Calculated properties

B1 CeN
functional: PBEsol
average volume per atom: 15.5 Å3/atom
experiment: volume 15.73 Å³/atom (diffraction)

alunite (KAl3(SO4)2(OH)6)
functional: HSE06+D3
E_form: -1.98 eV per atom
experiment: formation enthalpy -5170 kJ/mol (alunite, 298 K)

Ca(OH)2 [P-3m1]
functional: RPBE
modulus of elasticity in shear (isotropic): 10.9 GPa
tensile modulus (isotropic): 25.9 GPa
orientation-averaged Poisson's ratio: 0.183
C11: 79.2 GPa
C12: 22.7 GPa
C13: 0.4 GPa
experiment: shear modulus 21.2 GPa (single crystal, Brillouin scattering), Young's modulus 38 GPa, Poisson's ratio 0.23 (single crystal, Brillouin scattering), C11 102 GPa (portlandite, single crystal, Brillouin spectroscopy), C12 30.2 GPa (single crystal, Brillouin scattering), C13 8.4 GPa (single crystal, Brillouin scattering)

Na2IrO3 [C2/m, #12]
functional: HSEsol
average volume per atom: 11.0 Å3/atom

ZrSnS3 [Pnma, #62]
functional: HSEsol
calculated band gap: 1.45 eV
experiment: band gap 1.21 eV (powder, optical measurement)

B1 YS
functional: HSEsol
modulus of elasticity in shear (isotropic): 50.2 GPa
tensile modulus (isotropic): 131 GPa
orientation-averaged Poisson's ratio: 0.299
C11: 265 GPa
C12: 30.0 GPa
C13: 30.0 GPa
experiment: shear modulus 48.88 GPa (single crystal, isotropic average of ultrasonic single-crystal elastic constants), Young's modulus 125.5 GPa (single crystal, isotropic average of ultrasonic single-crystal elastic constants), Poisson's ratio 0.284 (single crystal, isotropic average of ultrasonic single-crystal elastic constants), C11 250 GPa, C12 20 GPa

AgCd2GaS4 [Pmn2_1, #31], single point on the r2SCAN geometry
functional: G0W0@PBE
calculated band gap: 2.13 eV
experiment: optical gap 2.15 eV (orthorhombic, 300 K)

BiMnO3 [C2/c]
functional: revPBE
remark: the same as without the splitting, since it is a metal in revPBE
highest zone-center phonon frequency with LO-TO splitting: 498 cm-1

orthorhombic SiS2
functional: HSEsol
calculated lowest direct bandgap: 4.30 eV

FeAl2O4 spinel
functional: AM05
spin magnetic moment of Fe: 3.12 μB

VOCl [Pmmn]
functional: r2SCANh
calculated band gap: 2.30 eV
experiment: band gap 2.0 eV

CeVO4 [I41/amd]
functional: B3LYP
a: 7.462 angstrom
unit-cell parameter c: 6.543 angstrom
experiment: a = 7.383, c = 6.485 Å (diffraction)

YbAgGe [P-62m, #189]
functional: BLYP
C33: 72.4 GPa
C44: 34.2 GPa
C66: 19.5 GPa
experiment: C33 39.7 GPa (hexagonal, single crystal, 4.2 K, zero field, ultrasonic phase comparison), C44 34.4 GPa (ZrNiAl type, single crystal, 4.2 K, ultrasonic phase comparison), C66 25 GPa (single crystal, 4.2 K, zero magnetic field, ultrasonic phase comparison)

Rb2CuCl4 [Cmce, #64]
functional: BEEF-vdW
C33: 22.1 GPa
C44: 9.9 GPa
C66: 4.7 GPa

AgTe [Pnma], on the r2SCAN+rVV10 structure
functional: LC-ωPBE
calculated lowest direct bandgap: 4.81 eV
experiment: band gap 0.73 eV (orthorhombic)

cubic RbBH4 [F-43m, #216]
functional: PBE0
modulus of elasticity in shear (isotropic): 7.67 GPa
tensile modulus (isotropic): 19.1 GPa
orientation-averaged Poisson's ratio: 0.248
C11: 28.6 GPa
C12: 4.7 GPa
C13: 4.7 GPa

CsCl-type TiOs
functional: PBE0
a: 3.073 angstrom
experiment: a = 3.077 Å (B2)

trigonal LiNbO3
functional: HSE06
a: 5.133 angstrom
unit-cell parameter c: 13.843 angstrom
experiment: a = 5.148 Å (trigonal, single crystal)

cubic Fe3O4
functional: AM05
longitudinal wave velocity vl: 6.83 km s⁻¹
transverse speed of sound: 3.24 km s⁻¹
ΘD: 502 K
experiment: longitudinal speed of sound 7.38 km/s (298 K), transverse speed of sound 3407 m/s, or 3.407 km/s (magnetite, inverse spinel, single crystal, isotropic average from single-crystal constants, GHz ultrasonic interferometry), Debye temperature 548 K (298 K, IR absorption)

monoclinic Li2CO3
functional: HSE06
calculated lowest direct bandgap: 7.42 eV
experiment: optical gap 7.5 eV (roughly, between 7.1 and 7.6 eV by the onset's assumed shape, at 295 K, by reflection electron energy loss spectroscopy)

SrCrO4 [P21/c]
functional: optB88-vdW
average volume per atom: 14.4 Å3/atom
experiment: volume 14.26 Å³/atom (diffraction)

Na2ZnGe2Se6 [I4/mcm, #140]
functional: rVV10
calculated band gap: 1.02 eV
experiment: Na2ZnGe2Se6 (tetragonal): band gap 2.36 eV

Ni [Fm-3m]
functional: HSE06
a: 3.510 angstrom
experiment: a = 3.52 Å

Ge
functional: revTPSS
remark: the same as without the splitting, since it has no polar mode
highest zone-center phonon frequency with LO-TO splitting: 292 cm-1
experiment: zone-centre LO phonon 9.12 THz, or 304 cm⁻¹ (diamond)